DFT results

Crystal  Space group  Case  observed  Functional  Remark  Result
SiC  P3m1  +2% biaxial strain in the (11-20) plane  unstrained SiC (6H, P63mc): hole mass = 1 m_e (single overall value)  DFT-LDA  -  harmonic mean of the directional hole effective masses 0.620 m₀
Al6Se5S  P3m1  at 0.5 GPa  -  rev-vdW-DF2  -  me* 0.43 m₀
VReFe4  F-43m  -  -  optB88-vdW  doubtful: it includes the strain energy of another functional's geometry  E_form 0.0 eV/atom
PbTe  P63/mmc  -2% uniaxial strain along [0001]  unstrained PbTe (rock salt, Fm-3m): band gap = 0.19 eV (4 K, earlier experiment)  TASK  -  calculated bandgap 0.7 eV
Sc5RhZn4  P4/mmm  -  -  DFT-LDA  doubtful: it includes the strain energy of another functional's geometry  E_form -0.5 eV/atom
Sn3Pb5O8  Cm  -  -  GW (G₀W₀@r2SCAN)  -  calculated minimum direct band gap 2.445 eV
TiMo2Se2Te4  P3m1  -  -  rVV10  -  cell volume per atom 26 Å3/atom
RbKC2  Cc  -  -  HSE  -  cell volume per atom 28 Å3/atom
C6H12N4O8Ge  P-1  -  -  r2SCAN+D3(BJ)  -  lowest zone-center optical phonon frequency (negative if imaginary) 28.37 cm⁻¹; average high-frequency dielectric constant 2.507; orientationally averaged refractive index in the long-wavelength limit 1.583
CaBi2NbO6  R3  -  -  GGA-PBEsol  -  cell volume per atom 14 Å3/atom
C18H12CuS12  P-1  -  -  HSE06+D3(BJ)  -  E_form 0.1 eV/atom
CuBSSe  Cc  at a pressure of 12 GPa  -  HSE  -  cell volume per atom 14 Å3/atom
FeCo2InN  P4/mmm  -  -  GGA-PBEsol  -  cell volume per atom 11 Å3/atom
RbPtF6  R-3m  -  -  SevenNet-l3i5 (machine-learned potential)  -  bulk modulus 14 GPa
Pb3HgZnS5  R3m  -  -  DFT-LDA  -  calculated bandgap 0.6 eV
CsMnF6  R-3m  on the lattice of CsReF6  -  r²SCAN  -  calculated bandgap 0.0 eV
Y2AsSb  P4/mmm  -  -  DFT-LDA  -  calculated bandgap 0.0 eV
TiSiC2  R3m  -  -  vdW-DF-cx  -  E_form -0.1 eV/atom
Pu  P63/m  -  -  GGA-PBEsol  doubtful  mean density of states in a window of roughly ±0.4 eV centred on EF 2.975 states/eV per atom; degree of spin polarisation around EF 46.95 %; max. atomic spin moment ms 3.118 μB
Ti6RuTeSe  P-62m  -  -  r2SCAN+SOC  -  mean density of states in a window of roughly ±0.4 eV centred on EF 0.816 states/eV per atom; energy relative to the P-6 ordering 0.928 meV/atom
Hf3W2C2N3  R3m  -  -  MACE-MPA-0 (machine-learned potential)  -  lowest zone-center optical phonon frequency (negative if imaginary) 53.55 cm⁻¹
UPt4Cu  F-43m  -  -  rVV10  doubtful: the cells may be in different spin or electronic states, so their differences needn't come from the stated change  E_form -0.5 eV/atom
Ruddlesden-Popper Sr2TiO4  I4/mmm  -  volume = 13.58 Å³/atom (diffraction)  HSE  -  cell volume per atom 14 Å3/atom
Mn2IrCo2PdGa2  P-4m2  at 8 GPa  -  r²SCAN  -  mean density of states in a window of roughly ±0.2 eV centred on EF 0.302 states/eV per atom; degree of spin polarisation around EF 39.48 %; max. atomic spin moment ms 3.482 μB